| formula | symmetry | case | method | result | expt. |
|---|---|---|---|---|---|
| Fe₂As | Amm2, #38 | - | r2SCAN | bulk modulus 113 GPa | Fe2As (P4/nmm): bulk modulus 168.6 GPa (high-pressure synchrotron X-ray diffraction) |
| HfMnB₄ | Cmmm, #65 | - | r2SCAN | net magnetic moment 0.00 μB per atom | - |
| YMnO₂(BO₃) | Pnna, #52 | - | r²SCAN+U | volume 10.8 Å³ per atom | - |
| SrCaCrTiO6 | Pc | gap: own, wavelength: 589, thickness: 500 | r²SCAN+U with independent particles and r²SCAN+U's gap, at long wavelengths | long-wave refractive index by independent particles 2.64; long-wave birefringence by independent particles 0.077 | - |
| SrZn₂Sn₂ | P2₁/m, #11 | - | r2SCAN | formation energy -0.40 eV per atom | - |
| FeSi-type AuBe | - | - | r2SCAN | net magnetic moment 0.00 μB per atom | - |
| Mo₃Mn | P4/mmm, #123 | (210) surface plane | r2SCAN | surface energy 2.89 J/m² | - |
| Bi₁₇W₃O₃₃ | P1, #1 | - | r²SCAN+U | computed band gap 1.38 eV | - |
| Fe2Rh3Be4Si | P4/mmm | - | r2SCAN | largest atomic moment 1.88 μB; magnetisation 0.00 T; size of the spin polarisation at Fermi level 0.00 %; lead of parallel spins over the best other order -86 meV per magnetic atom | - |
| Co6NiPd | Fm-3m | - | r2SCAN | formation energy 0.04 eV per atom | - |
| CuMg2NiO4 | Imma | - | HSE06 | net magnetic moment 0.38 μB per atom | - |
| Cd₂Zn₅Fe₂S₁₀ | P4̄, #81 | - | r²SCAN+rVV10 | largest atomic moment 3.50 μB; magnetisation 0.00 T; lead of parallel spins over the best other order -391 meV per magnetic atom | - |
| ZrTa₂O₇ | R3̄m, #166 | - | r²SCAN+rVV10 | net magnetic moment 0.00 μB per atom | - |
| CrRuTe₃ | P2/c, #13 | - | r²SCAN+rVV10 | formation energy -0.28 eV per atom | - |
| Ag₄ZnS₃ | P1̄, #2 | - | r²SCAN+rVV10 | net magnetic moment 0.00 μB per atom | - |
| Cs₄Cd₅PdS₈ | C2, #5 | - | HSE06 | computed least direct gap 2.55 eV; computed band gap with spin-orbit coupling 2.42 eV | - |
| MgVSe₂ | R3̄m, #166 | - | r2SCAN | largest atomic moment 2.53 μB; magnetisation 0.00 T; lead of parallel spins over the best other order -54 meV per magnetic atom | - |
| CrTiF₈ | I4/mcm, #140 | - | r²SCAN+U+rVV10 | volume 15.0 Å³ per atom | - |
| CaIn₃Ge₄ | Pc, #7 | - | r2SCAN | density 5.66 g/cm³; energy above competing phases 44 meV/atom; cohesive energy 3.29 eV/atom; states at Fermi level 0.20 per eV per atom | - |
| Ta₇BiP | Pmmn, #59 | - | r²SCAN+rVV10 | volume 18.9 Å³ per atom | - |
| LiInSe₂ | R3̄m, #166 | - | G₀W₀@r²SCAN, before the exciton | computed band gap by G0W0, before the exciton 1.99 eV | - |
| Ba₅CAs₂ | P3̄, #147 | - | r2SCAN | volume 47.8 Å³ per atom | - |
| SrPtAs₂O₅ | Pnma, #62 | - | r2SCAN | formation energy -1.75 eV per atom | - |
| W₃Pb | Cmcm, #63 | - | r2SCAN | net magnetic moment 0.00 μB per atom | - |
| NbV2In | Fm-3m | - | r2SCAN | formation energy -0.15 eV per atom | - |
| NiPd₅Tl₂H | P4/mmm, #123 | - | PBEsol | volume 14.2 Å³ per atom | - |
| AlF | P3, #143 | - | r2SCAN | density 2.97 g/cm³; energy above competing phases 50 meV/atom; cohesive energy 4.76 eV/atom; states at Fermi level 0.12 per eV per atom | - |
| AuCr2SbO4 | P3 | - | r²SCAN+U+rVV10 | size of the spin polarisation at Fermi level 2 %; lead of parallel spins over the best other order -70 meV per magnetic atom | - |
| Sr₂OTe | Cmcm, #63 | - | r2SCAN | density 4.64 g/cm³; cohesive energy 4.59 eV/atom | - |
| Ca₂Cu₃Mn₃Tc₈O₂₄ | Pmmm, #47 | - | r²SCAN+U | density 6.15 g/cm³; energy above competing phases 33 meV/atom | - |
| TiWO₄ | C2/m, #12 | - | r2SCAN | formation energy -2.69 eV per atom | - |
| Rh3Te8 | P21/c | - | r2SCAN | energy given off on taking up solid S 0.15 eV per S atom | - |